Simulation summary

InGaBAs3 in Imm2 by PET-MAD-S 1.6 (machine-learned potential) (remark: without LO-TO splitting) → ω_max(Γ) 571 cm^-1
Sc2AuGa3 in No. 156 by r²SCAN (remark: without LO-TO splitting) → ω_max(Γ) 246 cm^-1
ScAlN2 in No. 160, at 3 GPa by r²SCAN (remark: without LO-TO splitting) → ω_max(Γ) 722 cm^-1
ScMo5 in No. 12, -0.75% biaxial strain in the (001) plane by r²SCAN (remark: without LO-TO splitting) → ω_max(Γ) 297 cm^-1
MgNi3S4 in P-43m, on the lattice of MnNi3S4 by HSE06 (remark: without LO-TO splitting) → ω_max(Γ) 461 cm^-1
Au2CdSnTe4 in No. 121 by r²SCAN (remark: without LO-TO splitting) → ω_max(Γ) 174 cm^-1
Lu2AsO2 in No. 139 by SevenNet-l3i5 (machine-learned potential) (remark: without LO-TO splitting) → ω_max(Γ) 580 cm^-1
MgCd2WO6 in No. 146, +3% shear strain between [0001] and [11-20] by PBEsol (remark: without LO-TO splitting) → ω_max(Γ) 799 cm^-1
CsCu3S2 in No. 164 by r²SCAN (remark: without LO-TO splitting) → ω_max(Γ) 435 cm^-1
vanadium(IV) sulfide in No. 166, +0.8% biaxial strain in the (0001) plane by HSE06+D3(BJ) (remark: without LO-TO splitting) → ω_max(Γ) 463 cm^-1; vs experiment: unstrained VS2 (P-3m1): highest zone-centre phonon 390 cm⁻¹ (powder, 5 K, far-infrared absorption in a CsI pellet)
K5AuO2Se in No. 123, on the lattice of K5AuO2Te by PBEsol (remark: without LO-TO splitting) → ω_max(Γ) 586 cm^-1
WMo2S5Te in No. 156, +1% biaxial strain in the (0001) plane by rVV10 (remark: without LO-TO splitting) → ω_max(Γ) 427 cm^-1